Simulation summary

Experiment gives C6N6S3 (Pbca) at ambient pressure a volume of 18.88 Å³/atom (diffraction).
Task: estimate the r²SCAN+D3(BJ) result for C6N6S3 (P21) (at a pressure of 2 GPa).
Answer: mean atomic volume 14.1 Å³ per atom

Experiment gives TlC4O2F2 (P-1) a volume of 13.59 Å³/atom (293 K, diffraction).
Q: What does r2SCAN give for TlC4O2F2 (P-1)?
A: The mean atomic volume is 13.3 Å³ per atom.

In experiments on GeO2 (rutile, P42/mnm), the band gap is 4.68 eV.
Q: What does HSE06 give for beta-cristobalite-type GeO2 (I-42d)?
A: The calculated Eg (direct) is 6.031 eV.

Q: What does CHGNet 0.3.0 (machine-learned potential) give for fergusonite YNbO4 (C2/c) (-2.25% biaxial (010) strain at constant perpendicular cell length)?
A: The E_strained − E_unstrained is 14.38 meV/atom and the direction-averaged in-plane stress σip (positive for tension) is -8.281 GPa.